GGA-PBEsol predicts that In$_{2}$B$_{2}$PSb$_{3}$ [P3m1, No. 156] has a volume of 23.3 Å^3/atom.

r²SCAN gives W$_{2}$MoGe$_{3}$Si$_{3}$ [I4mm, No. 107] a volume of 14.2 Å^3/atom.

PET-OMat-S (machine-learned potential) predicts that K2NiF4-type Sr$_{2}$MnO$_{4}$ has a volume of 13.4 Å^3/atom. Experimentally, it has a volume of 12.80 Å³/atom (diffraction).

rigid-ion Morse (force field) gives Li4SiGeO6 [Cm] a volume of 10.5 Å^3/atom.

r²SCAN gives Ag$_{3}$Sn [P$\bar{6}$m2, No. 187] a volume of 19.5 Å^3/atom. Experimentally, Ag3Sn (Pmmn) has a volume of 18.49 Å³/atom (diffraction).

r²SCAN gives WSe3 [Pm-3m] a volume of 29.6 Å^3/atom.

GGA-PBE gives CaTi$_{2}$SnO$_{6}$ [Fm$\bar{3}$m, No. 225] a volume of 12.0 Å^3/atom.

SevenNet-0 (machine-learned potential) gives tetragonal cerium ruthenium silicide CeRu2Si2 [I4/mmm] (-0.5% biaxial strain in the (001) plane) a volume of 17.1 Å^3/atom. When unstrained CeRu2Si2 (I4/mmm) is measured, the volume is 17.15 Å³/atom (diffraction).

DFT-LDA gives copper zinc tin selenide [I$\bar{4}$2m, No. 121] (-2% strain applied along the [001] axis) a volume of 22.1 Å^3/atom. Experiment gives unstrained Cu2ZnSnSe4 (I-42m) a volume of 22.93 Å³/atom (diffraction).

rev-vdW-DF2 predicts that hafnium(IV) selenide [P$\bar{3}$m1, No. 164] (under 2 GPa) has a volume of 23.8 Å^3/atom.

GGA-PBE gives WMoC$_{2}$ [Pmm2, No. 25] (+0.8% strain applied along the [010] axis) a volume of 10.5 Å^3/atom.

GGA-PBEsol gives TaMn2 [P63/mmc] (+1.6% biaxial strain in the (0001) plane) a volume of 12.9 Å^3/atom. Experiment gives unstrained TaMn2 (P63/mmc) a volume of 13.26 Å³/atom (diffraction).

GGA-PBEsol gives W$_{2}$MoSi$_{6}$ [C222, No. 21] (under 4 GPa) a volume of 13.1 Å^3/atom.

RPBE predicts that bcc elemental antimony has a volume of 27.7 Å^3/atom. In the lab, Sb (R-3m) shows a volume of 29.99 Å³/atom (78 K, diffraction).

PET-OMAD-S+D3(BJ) (machine-learned potential) gives layered perovskite Li$_{2}$SrTa$_{2}$O$_{7}$ [I4/mmm, No. 139] (-1.5% strain applied along the [001] axis) a volume of 11.2 Å^3/atom. In experiments on unstrained Li2SrTa2O7 (I4/mmm), the volume is 11.83 Å³/atom (diffraction).

GGA-PBEsol predicts that Fe$_{4}$Ni [Fmmm, No. 69] has a volume of 10.8 Å^3/atom.